Computed values

Within PBE, rock-salt MgO (uniaxially strained by +1.5% along [111]) is found to have a volume of 9.7 Å³/atom. In experiments on unstrained MgO (Fm-3m), the volume is 9.28 Å³/atom (77 K, diffraction).
B2 NiMn (Pm-3m) was studied in r2SCAN, where its volume equals 12.4 Å³/atom. In the lab, NiMn (Pm-3m) shows a volume of 13.23 Å³/atom (diffraction).
Within PBE, RuCoSi<sub>4</sub> (R-3m) is found to have a volume of 14.1 Å³/atom.
NaLiNb<sub>2</sub>O<sub>6</sub> (R3) was studied in PBE, where its volume equals 11.8 Å³/atom.
Within PBE+D3(BJ), WReSe4 (P-6m2) is found to have a volume of 19.5 Å³/atom.
YSc2InN4 (P2/m) (+0.5% uniaxial strain along [001]) was studied in r2SCAN, where its volume equals 12.6 Å³/atom.
LaNbO<sub>4</sub> (P2/c) was studied in PBEsol, where its volume equals 13.5 Å³/atom. Measurements on LaNbO4 (C2/c) find a volume of 13.95 Å³/atom (diffraction).
Within SevenNet-0 (machine-learned potential), HfZrO<sub>4</sub> (Pc) (uniaxially strained by -0.8% along [001]) is found to have a volume of 11.5 Å³/atom.